Simulation summary

- rhombohedral LaGaO3 (space group R-3c): HSE06 calculated direct band gap 5.63 eV, calculated energy gap including spin-orbit interaction 5.49 eV, ρ_calc 7.26 g/cm3, E_compound − E_competing phases 17 meV/atom; vs observed: LaGaO3 (Pnma): band gap 4.4 eV; LaGaO3 (orthorhombic perovskite, Pnma): band gap 4.4 eV; LaGaO3 (perovskite, Pnma): density 7.208 g/cm³ (from unit-cell volume)
- Li5Ni2(PO4)3 (space group P2_1/m): r2SCAN+U calculated direct band gap 2.91 eV
- lanthanum indium telluride (La2InTe) (space group Cmcm): HSE06 calculated VBM–CBM gap 0.00 eV
- potassium hafnium oxide (K4Hf5O12) (space group P-3m1), element: K: r2SCAN, harmonic softest optical mode frequency at the Γ point (r2SCAN, negative for an unstable mode) -2 cm^-1, maximum Γ-point phonon frequency ω_max (r²SCAN, no non-analytic term correction) 898 cm^-1, lowest r2SCAN vibrational frequency among modes that double the unit cell (negative for an imaginary mode) 35 cm^-1, ω_max (r2SCAN) 898 cm^-1
- ordered Hg0.5Zn0.5Te (space group I-42d): r2SCAN+rVV10 calculated VBM–CBM gap 0.59 eV
- Ga3VO7 (space group R3m): r²SCAN formation enthalpy -2.20 eV atom⁻¹
- AuPS4 (space group P-1): HSE06 calculated direct band gap 2.24 eV
- trigonal Mg3As2: Boltzmann equation in r2SCAN relative coherence contribution to the lattice thermal conductivity at 300 K (BTE, r2SCAN) 10.67 %, max/min LTC anisotropy at 300 K (DFT-r2SCAN + BTE) 1.14, lattice thermal conductivity along the least conductive direction at 300 K (BTE, r2SCAN) 1.87 W/m-K, ⟨Γ/ω⟩ (phonon BTE, r2SCAN, 300 K) 4.71 %, κl,avg at T = 300 K (r²SCAN) 1.95 W/m-K
- Cu3TiTe4 (space group P-43m): r2SCAN+rVV10 lowest plasma energy ħω_p over all polarisations 2.42 eV, ratio of the second-largest to the largest principal plasma energy 1, flat-surface absorptance averaged over the solar spectrum 66 %, plasmonic figure of merit −ε′/ε″ at 300 nm 0.00
- holmium yttrium oxide (HoY7O12) (space group I2_12_12_1): HSE06 lattice contribution to the a-axis thermal conductivity at 300 K (HSE06 + BTE) 10.42 W/m-K, b-axis lattice thermal conductivity at 300 K (HSE06, phonon BTE) 10.34 W/m-K, HSE06 lattice thermal conductivity κ_lat in the c direction at 300 K from the phonon Boltzmann equation 10.31 W/m-K, thermal-conductivity-weighted median phonon mean free path at 300 K from HSE06 BTE calculations 129.7 nm, average isotopically pure lattice thermal conductivity at 300 K (BTE, HSE06) 10.36 W/m-K, 4ph share of heat-carrying phonon scattering at T = 300 K in HSE06 1.92 %
- Cs2PSe5 (space group P-1): r2SCAN+rVV10 ρ_calc 4.15 g/cm3, E_compound − E_competing phases 1 meV/atom, cohesion energy 3.11 eV atom⁻¹
- silver magnesium gallium telluride (AgMg2GaTe4) (space group I-42m): Boltzmann equation in r2SCAN relative coherence contribution to the lattice thermal conductivity at 300 K (BTE, r2SCAN) 2.69 %, max/min LTC anisotropy at 300 K (DFT-r2SCAN + BTE) 1.01, lattice thermal conductivity along the least conductive direction at 300 K (BTE, r2SCAN) 2.73 W/m-K, ⟨Γ/ω⟩ (phonon BTE, r2SCAN, 300 K) 1.53 %, κl,avg at T = 300 K (r²SCAN) 2.7 W/m-K
- wurtzite CdS (space group P6_3mc): HSE06 calculated direct band gap 2.23 eV; vs observed: band gap 2.4 eV (295 K)
- zinc beryllium telluride (ZnBe3Te4) (space group P-43m), carriers: holes: PBEsol, with HSE06's band energies hole mobility along the highest-mobility axis (full matrix elements) 290 cm2/V·s, p-type weighted mobility 170 cm2/V·s, hole momentum relaxation time 72 fs, magnitude of the Seebeck coefficient at a hole concentration of 10¹⁸ cm⁻³ in that model 400 uV/K, acoustic scattering fraction of the p-type resistivity ρac/ρ (nearest 5%) 20 %, hole density-of-states effective mass (HSE06 bands) 0.69 m₀
- potassium copper phosphide (K2CuP) (space group Cmcm): r²SCAN shear modulus of elasticity 12 GPa, Young's modulus E 32 GPa
- mercury beryllium telluride (HgBe3Te4) (space group P-43m), temperature: 300, mass of: Hg, mass: 112.4: Boltzmann equation in r2SCAN, with Hg's mass set to 112.4 average lattice thermal conductivity at 300 K (BTE, r2SCAN) with the atomic mass of one element changed 8.18 W/m-K, r2SCAN Boltzmann-transport lattice thermal conductivity κl along the best-conducting direction at 300 K after mass substitution on one element 8.18 W/m-K, κ_lat along the lowest-conductivity axis (T = 300 K, BTE, r²SCAN, mass of one atomic species changed) 8.18 W/m-K, r2SCAN-BTE phonon thermal conductivity anisotropy factor (highest/lowest direction) at 300 K after changing the atomic mass of one element 1.00, orientationally averaged lattice thermal conductivity κl at 300 K with monoisotopic elements and mass substitution on one species (Peierls–Boltzmann equation, r2SCAN) 8.54 W/m-K, mean phonon Γ/ω at 300 K (r2SCAN BTE, atomic mass of one species altered) 1.02 %
- strontium gallium germanide (Sr2Ga7Ge) (space group P-4m2): r²SCAN mean atomic volume 21.3 Å^3/atom
- BaCrTeO6 (space group C2), start: r²SCAN: DFT (r2SCAN) band gap of the r2SCAN starting point for G0W0 0.94 eV
- calcite-type VBO3 (space group R-3c): r2SCAN+DMFT at 600 K with no U on the anions, paramagnetic, at long wavelengths long-wavelength index of refraction from dynamical mean-field theory 2.07
- PtSn4 (space group Ccce): r²SCAN mean atomic volume 23.9 Å^3/atom; vs observed: volume 23.39 Å³/atom (diffraction)
- KBaPO4 (space group Pnma), temperature: 300: HSE06 maximum directional lattice thermal conductivity κ_lat at T = 300 K (BTE with HSE06 force constants) 0.89 W/m-K, average isotopically pure lattice thermal conductivity at 300 K (BTE, HSE06) 0.84 W/m-K, τ_4ph⁻¹/τ_tot⁻¹ for heat-carrying phonons at T = 300 K (HSE06, Boltzmann equation) 27.0 %, thermal-conductivity-weighted median phonon mean free path at 300 K from HSE06 BTE calculations 3.9 nm, lattice contribution to the a-axis thermal conductivity at 300 K (HSE06 + BTE) 0.87 W/m-K, b-axis lattice thermal conductivity at 300 K (HSE06, phonon BTE) 0.89 W/m-K
- hafnium tantalum carbide (HfTa3C4) (space group R-3m): r²SCAN shear modulus of elasticity 227 GPa, Young's modulus E 550 GPa
- Ag2HgGeSe3S (space group Cm): HSE06 calculated VBM–CBM gap 0.83 eV
- PbZrO4 (space group P2/c), temperature: 300: r²SCAN κL along the highest-κ direction at 300 K (r2SCAN, BTE) 10.40 W/m-K, direction-averaged phonon thermal conductivity of the isotopically pure crystal at 300 K from the Boltzmann transport equation with r2SCAN 8.93 W/m-K, Γ_4ph/Γ_total of heat-carrying phonons at 300 K (r2SCAN, BTE) 3.4 %, thermal-conductivity-weighted median phonon mean free path at 300 K from r2SCAN BTE calculations 45.8 nm, r2SCAN phonon thermal conductivity in the a direction at 300 K from Boltzmann transport theory 9.64 W/m-K, BTE-calculated b-direction phonon thermal conductivity κph at 300 K in r2SCAN 6.84 W/m-K